formula; space group; case; theory; remark; result; experiment
CdIn2PbO6; R-3; -; GGA-PBEsol; doubtful: the gap is so narrow that the bands may be crossed or inverted; theoretical E_g^dir 0.050 eV; -
MgInAlSe4; I-4; +0.5% biaxial strain in the (110) plane; r2SCAN meta-GGA; -; "c-axis length 11.00 angstrom; mass density 4.135 g/cc; average nearest-neighbor distance ⟨d_NN⟩ 2.455 angstrom; distance from indium to the closest atom in its first coordination shell 2.603 angstrom; distance from In to its farthest first-shell neighbor 2.607 angstrom; out-of-plane strain normal to (110) -0.368 %"; -
BaPb2O3; Immm; -; DFT-LDA; -; theoretical E_g^dir 0.889 eV; -
AgAsCO; P21/m; -; rVV10; -; lowest optical phonon frequency at Γ (imaginary shown as negative) 30.45 cm^-1; -
HfAuCu; P4/nmm; -; r2SCAN meta-GGA; -; "density of electronic states g(E) within roughly 0.2 eV on either side of the Fermi level 0.458 states/eV per atom; free-carrier plasma energy averaged over all directions 2.973 eV; basal-plane Drude plasma energy ħω_p 3.268 eV; intraband plasma frequency ω_p (E ∥ c) 2.268 eV; ⟨ρλ⟩ (orientational average) 22.42 10⁻¹⁶ Ω m²; ab-plane ρ × λ 18.48 10⁻¹⁶ Ω m²"; -
MgCdZn2Se2S2; C2; -; r2SCAN meta-GGA; -; electron effective mass m* 0.18 m₀; -
HfZrNbTe6; P3m1; +1.6% biaxial strain in the (0001) plane; r²SCAN+rVV10; -; lowest optical phonon frequency at Γ (imaginary shown as negative) 19.64 cm^-1; -
MgIn2TiO6; R3; -; r2SCAN meta-GGA; -; electron effective mass m* 0.44 m₀; -
TiTa3Si2; Fmm2; +1.5% biaxial strain in the (001) plane; GGA-PBEsol; -; lowest optical phonon frequency at Γ (imaginary shown as negative) 108.3 cm^-1; -
ZnGa4P4S; R3m; +0.5% biaxial strain in the (11-20) plane; GGA-PBEsol; without LO-TO splitting; top zone-centre optical mode 375 cm^-1; -
AlBAs2; P-4m2; -0.75% biaxial strain in the (001) plane; r2SCAN meta-GGA; without LO-TO splitting; top zone-centre optical mode 637 cm^-1; -
Mg3MoP4; Pmn21; -0.5% uniaxial strain along [100]; optB86b-vdW; -; theoretical bandgap energy 0.74 eV; -
rock-salt PbS; -; -; HISS; -; average volume per atom 26.3 Å³ per atom; volume 26.06 Å³/atom (250 K, diffraction)
Mg2Ge3S3Se2; R-3m; -; HSE06 hybrid DFT; -; heat of formation -0.64 eV/atom; -
Sc2SeO; R-3m; -; AM05; -; "density of electronic states g(E) within roughly 0.2 eV on either side of the Fermi level 0.198 states/eV per atom; avg. Fermi velocity v_F 2.704 10⁵ m/s"; -
CsRbAl2S4; C2; -1% uniaxial strain along [010]; HSE06 hybrid DFT; -; theoretical bandgap energy 4.46 eV; -